Computed values

Task: estimate the PBEsol result for MnCoPd2Fe8 in I4mm.
Answer: net moment 2.09 μB per atom

Q: What does r²SCAN give for TiV2NbO8 (titanium vanadium niobium oxide) in C222, No. 21?
A: The net moment is 0.25 μB per atom.

Task: estimate the PBEsol result for Fe2NiZnP (iron nickel zinc phosphide) in P4/mmm, No. 123 (remark: not the ground state).
Answer: net moment 0.78 μB per atom

Task: estimate the LDA result for L12 CrPd3.
Answer: net moment 0.00 μB per atom

Task: estimate the rMS-RPBEl result for Mn2FeSn in P4/mmm (on the lattice of Mn2FeGe).
Answer: net moment 1.48 μB per atom
Experimentally, unstrained Mn2FeSn (alloy, P63/mmc) has a saturation moment per atom of 1.045 μB (5 K, neutron powder diffraction).

Task: estimate the HISS result for Fe6Cu3PdNi2 in P4/mmm (-2.25% biaxial strain in the (001) plane, other dimensions held).
Answer: net moment 1.66 μB per atom

Task: estimate the HSE06 result for NaTiHfTe4 (sodium titanium hafnium telluride) in Cm, No. 8 (with the lattice vectors of NaCrHfTe4).
Answer: net moment 0.14 μB per atom

Q: What does SCAN give for LiMgFeO3 (lithium magnesium iron oxide) in Imm2, No. 44 (uniaxial strain ε = -1.5% along [001])?
A: The net moment is 0.00 μB per atom.